NpCuSe2 (space group P21/c); r²SCAN; formation energy -1.29 eV/atom
beta-lead monoxide (space group Pbcm); r2SCAN+rVV10; formation energy -1.27 eV/atom [expt.: formation enthalpy -218.1 kJ/mol, or -1.13 eV/atom (massicot, 298.15 K)]
Co13Fe4Sm2 (space group R3m); r²SCAN; formation energy -0.07 eV/atom
CuY2KS4 (space group Cmcm); r²SCAN; formation energy -1.93 eV/atom
Sn2ZrSe4 (space group Pbam); r2SCAN+rVV10; formation energy -0.91 eV/atom
SrGa2Te4 (space group Cccm); r²SCAN; formation energy -0.89 eV/atom
AuSrSi3 (space group I4mm); r²SCAN; formation energy -0.38 eV/atom
Mg3TeSe2 (space group Cc); r2SCAN+rVV10; formation energy -1.30 eV/atom
RuBa4O6 (space group R-3c); r²SCAN; formation energy -2.47 eV/atom
Be4KP3 (space group P4/mmm); HSE; formation energy -0.46 eV/atom
Sn2AgCoSc2 (space group P3m1); r2SCAN+rVV10; formation energy -0.47 eV/atom
Mg2CdO3 (space group Immm); r²SCAN; formation energy -2.32 eV/atom
Y3LiTe4 (space group R-3m); r2SCAN+rVV10; formation energy -1.54 eV/atom
Pd4Ag3 (space group R-3m); revTPSS; formation energy -0.05 eV/atom
InBa2SbTe5 (space group Pnma); r2SCAN+rVV10; formation energy -1.13 eV/atom
Cr2TlTe4 (space group R-3m); r2SCAN+rVV10; formation energy -0.40 eV/atom
Bi3TeS2 (space group P-3m1); vdW-DF-cx; formation energy -0.27 eV/atom
Al2CuMg (space group Cmcm); r²SCAN; formation energy -0.19 eV/atom [expt.: formation enthalpy -63.22 kJ/mol]
Pb4Hf3TiO12 (space group Pm); HSE; formation energy -2.52 eV/atom
SrMg2As2O8 (space group R-3); r²SCAN; formation energy -2.31 eV/atom
C5N6 (space group P3221); r2SCAN+rVV10; formation energy 0.54 eV/atom
AuCd-type PtMo; r²SCAN; formation energy -0.35 eV/atom
Mn2InMo3Se8 (space group R-3m); r²SCAN; formation energy -0.61 eV/atom
Fe5Ga2Si (space group I4/mmm); r²SCAN; formation energy -0.12 eV/atom